{"compound": "trigonal barium zinc oxide (BaZnO2)", "space_group": "P3_121, trigonal", "system": "-1% strain applied along the [1-100] axis", "method": "PET-MAD-S 1.6 (machine-learned potential)", "remark": "without LO-TO splitting", "highest Γ-point phonon frequency [cm⁻¹]": 642}
{"compound": "rhombohedral RbGaC2O6", "space_group": "R-3, rhombohedral", "method": "r2SCAN+D3(BJ)", "E_f [eV/atom]": -1.80}
{"compound": "hexagonal Mo2GaC", "space_group": "P-6m2, hexagonal", "method": "BLYP", "density of states N(E) averaged over approximately E_F ± 0.2 eV [states/eV per atom]": 0.603, "mean carrier speed at the Fermi energy [10⁵ m/s]": 3.563}
{"compound": "hexagonal Hf4InSnN2", "space_group": "P-6m2, hexagonal", "method": "HSEsol", "density of states N(E) averaged over approximately E_F ± 0.2 eV [states/eV per atom]": 0.320}
{"compound": "orthorhombic bismuth orthoarsenate (BiAsO4)", "space_group": "Pbcn, orthorhombic", "method": "r²SCAN", "remark": "doubtful", "harmonic average of the effective mass of holes over crystal directions [m_0]": 0.901}
{"compound": "monoclinic ZrTiSe2Te2", "space_group": "P2/m, monoclinic", "method": "vdW-DF3-opt2", "density of states N(E) averaged over approximately E_F ± 0.2 eV [states/eV per atom]": 0.306}
{"compound": "tetragonal AuBSe2", "space_group": "I-42d, tetragonal", "method": "r²SCAN", "E_f [eV/atom]": 0.04}
{"compound": "triclinic Ag2GaBSSe3", "space_group": "P1, triclinic", "method": "PBEsol", "longitudinal sound speed in the polycrystalline material [km s⁻¹]": 4.112, "speed of sound (shear waves, polycrystal) [km s⁻¹]": 2.023, "Debye temperature from elastic wave velocities [K]": 247.5}
{"compound": "hexagonal ZrNb2N3", "space_group": "P-6m2, hexagonal", "method": "PET-OMAD-S (machine-learned potential)", "E_f [eV/atom]": -1.54}
{"compound": "rhombohedral Ga5N2P3", "space_group": "R3m, rhombohedral", "method": "HISS", "volume per atom [Å3/atom]": 16.2}
{"compound": "monoclinic copper gallium ditelluride (CuGaTe2)", "space_group": "Cm, monoclinic", "method": "LDA", "density of states N(E) averaged over approximately E_F ± 0.4 eV [states/eV per atom]": 0.200}
{"compound": "SnPt3Te8", "space_group": "C2/m", "method": "r2SCAN+D3(BJ)", "density ρ [g/cm3]": 9.005, "average nearest-neighbor distance [angstrom]": 2.727, "a-axis length [angstrom]": 23.22, "b [angstrom]": 4.073, "lattice constant c [angstrom]": 7.042, "lattice angle β of the conventional cell [degrees]": 107.3}
{"compound": "Mg2Y2HgAu3", "space_group": "I4mm", "method": "PET-MAD-S 1.6 (machine-learned potential)", "bulk elastic modulus [GPa]": 67}
{"compound": "tetragonal Cs2SrMgBi2", "space_group": "P-4m2, tetragonal", "method": "HSE12", "electron effective mass [m_0]": 0.13}
{"compound": "2H-vanadium(IV) selenide", "space_group": "P6_3/mmc, hexagonal", "method": "r2SCAN+D3(BJ)+SOC", "net magnetic moment μ [μB/atom]": 0.33}
{"compound": "monoclinic SbS2", "space_group": "C2, monoclinic", "method": "r2SCAN+D3(BJ)", "computed bandgap [eV]": 1.33}
{"compound": "monoclinic antimony sulphoiodide (SbSI)", "space_group": "C2/m, monoclinic", "lab value": "SbSI (Pnma): volume = 29.73 Å³/atom (diffraction)", "method": "rVV10", "volume per atom [Å3/atom]": 31.2}
{"compound": "monoclinic titanium monosilicide (TiSi)", "space_group": "P2_1/m, monoclinic", "method": "PBEsol+DMFT", "largest lasting magnetic moment of any d shell in the paramagnetic regime [μ_B]": 0.086, "highest instantaneous on-site magnetic moment of the d electrons [μ_B]": 1.642, "mass enhancement m*/m": 1.145}
{"compound": "orthorhombic Ir2PdZn3", "space_group": "Cmmm, orthorhombic", "method": "r²SCAN", "remark": "without LO-TO splitting", "highest Γ-point phonon frequency [cm⁻¹]": 233}
{"compound": "hexagonal NiAl2", "space_group": "P-62m, hexagonal", "method": "MS-B86bl", "density of states N(E) averaged over approximately E_F ± 0.2 eV [states/eV per atom]": 0.365}
{"compound": "Pb3SnO", "space_group": "Pm-3m", "method": "r²SCAN", "E_f [eV/atom]": -0.31}
{"compound": "TiCu3S4", "space_group": "I-42m", "method": "optB88-vdW", "computed bandgap [eV]": 0.00}
{"compound": "triclinic SeTe2", "space_group": "P1, triclinic", "method": "HSE06+D3", "lowest zone-center optical phonon frequency (negative if imaginary) [cm⁻¹]": 43.44}
{"compound": "tetragonal Sc2HfGaC", "space_group": "P4/mmm, tetragonal", "method": "PET-OMAD-S (machine-learned potential)", "bulk elastic modulus [GPa]": 112}